compound & space group & experimental value & method & volume per atom [Å3/atom] \\
\hline
La2O3 & R32 & La2O3 (Ia-3): volume = 18.62 Å³/atom (diffraction) & DFT (r2SCAN) & 17.9 \\